Simulation summary

With PBE, we obtain for tetragonal Sr<sub>2</sub>TiNbO<sub>6</sub> [P4/mmm, #123] (-3% biaxial strain in the (001) plane) a mean atomic volume of 12.3 Å3/atom. With PBE, we obtain for chalcopyrite magnesium silicon nitride (-2.25% uniaxial strain along [110]) a mean atomic volume of 10.7 Å3/atom. Calculations on anatase-type zirconia [I4<sub>1</sub>/amd, #141] (+1.5% uniaxial strain along [001]) with WC yield a mean atomic volume of 14.3 Å3/atom. Experimentally, unstrained ZrO2 (P21/c) has a volume of 11.72 Å³/atom (diffraction). Calculations on trigonal VNb<sub>2</sub>CN<sub>2</sub> [P-3m1, #164] with PBE yield a mean atomic volume of 10.3 Å3/atom. Calculations on cubic Ba<sub>2</sub>ZrSnO<sub>6</sub> [Fm-3m, #225] with SevenNet-l3i5 (machine-learned potential) yield a mean atomic volume of 15.0 Å3/atom. With TPSS, we obtain for macedonite (lead titanate) a mean atomic volume of 12.5 Å3/atom. In the lab, it shows a volume of 12.66 Å³/atom (90 K, diffraction). Calculations on triclinic YTaBr<sub>2</sub>Cl<sub>6</sub> [P1, #1] (-0.5% uniaxial strain along [001]) with PBE+D3(BJ) yield a mean atomic volume of 29.3 Å3/atom. With PET-OMat-S (machine-learned potential), we obtain for LiH2OCl [Cmcm] a mean atomic volume of 11.3 Å3/atom. When it is measured, the volume is 11.10 Å³/atom (diffraction).